Ti4Ir in I4/m by r2SCAN meta-GGA => volume 16.0 Å3/atom
Te2Se, sheet, two layers, turned 180°, Te over Se by HSE06+D3 => cell length a 4.033 angstrom, mean NN distance 2.862 angstrom, thickness excluding van der Waals radii 10.60 angstrom, spacing d between monolayer centers in the bilayer 7.183 angstrom
V6PdPt in P-4m2, 2/2 superlattice by GGA-PBEsol => E_f -0.30 eV/atom
Pt2Mg3Ag3 in R-3m, 1/1 superlattice by rSCAN => D(E) averaged from about 0.4 eV below to about 0.4 eV above EF 0.343 states/eV per atom
ordered ScAs0.5Sb0.5 in R-3m by r2SCAN meta-GGA => D(E) averaged from about 0.4 eV below to about 0.4 eV above EF 0.169 states/eV per atom
NiPtGe4 in P2_12_12, 2/2 superlattice by SevenNet-0 (machine-learned potential) (remark: doubtful: it relaxed to a cell whose proportions differ from the given one's by over 8%) => volume 17.4 Å3/atom
ordered Zn0.5Cd0.5S0.5Se0.25Te0.25 in C2, 1/1 superlattice by GGA-PBEsol => harmonic mean of the directional hole effective masses 0.237 m_e, median optical transition energy E_med 4.885 eV
ordered Ag2In0.5Ga0.5 in Amm2, 1/1 superlattice by MACE-MPA-0 (machine-learned potential) => bulk modulus B 64 GPa
InSn in P4/mmm, 1/1 superlattice by HSE06 hybrid DFT => calculated energy band gap 0.00 eV; vs expt.: InSn (phase not stated): band gap 0 eV (a metal, no gap)
TiCd in P4/nmm by GGA-PBEsol => D(E) averaged from about 0.4 eV below to about 0.4 eV above EF 0.684 states/eV per atom
ZrTaV2Ge2 in P4mm by MS2 => calculated energy band gap 0.00 eV
Rb2Pt3Se4 in Fmmm by MS2 => CBM effective mass 0.70 m_e
ε-TiO by DFT-LDA => D(E) averaged from about 0.4 eV below to about 0.4 eV above EF 0.298 states/eV per atom
ordered Ba0.5Sr0.5Se2Te in P2_1, 2/2 superlattice by r2SCAN meta-GGA => harmonic mean of the directional hole effective masses 0.898 m_e
Nb3V3Ru2 in Amm2, 1/1 superlattice by GGA-PBEsol => E_f -0.18 eV/atom
δ′-NbN by PET-OMat-S (machine-learned potential) => volume 10.9 Å3/atom; vs expt.: volume 10.55 Å³/atom (diffraction)
YSe2 in Immm by revTPSS => n(193 nm) 1.908, imaginary refractive index (193 nm) 2.203
Sc2Ru3Co in R-3m by GGA-PBEsol => calculated energy band gap 0.00 eV
Fe3CoAl4 in P4/mmm by PBEsol+DMFT => max. long-lived d moment (PM state) 0.591 μB, max. d-shell μ_inst 1.726 μB, mass enhancement m*/m 1.680
La2CoPdGe4Si2 in P4mm, 2/2 superlattice by r2SCAN meta-GGA => D(E) averaged from about 0.4 eV below to about 0.4 eV above EF 0.325 states/eV per atom
FeNi4 in I4/m by r2SCAN meta-GGA => D(E) averaged from about 0.4 eV below to about 0.4 eV above EF 0.950 states/eV per atom, electron spin polarization in an energy window around EF -69.99 %, highest spin moment of any atom 3.069 μB
antiperovskite Sc3InN in Pm-3m by SCAN => D(E) averaged from about 0.4 eV below to about 0.4 eV above EF 0.457 states/eV per atom
SrMg2InO in P4/mmm by r2SCAN meta-GGA => E_f -1.09 eV/atom
Pt3PdCoNiSi3Ge3 in Pm, 1/1 superlattice by DFT-LDA => D(E) averaged from about 0.4 eV below to about 0.4 eV above EF 0.196 states/eV per atom